Computed values

[PET-OMAD-S (machine-learned potential)] AlInGa2Sb4 (Pm, monoclinic), under biaxial strain of -1.6% in the (001) plane: volume per atom = 29 Å3/atom
[DFT-PBEsol] cobalt tantalate (C2/m, monoclinic), under biaxial strain of -2.4% in the (001) plane: volume per atom = 12 Å3/atom; vs lab value: unstrained CoTa2O6 (P42/mnm): volume 11.43 Å³/atom (diffraction)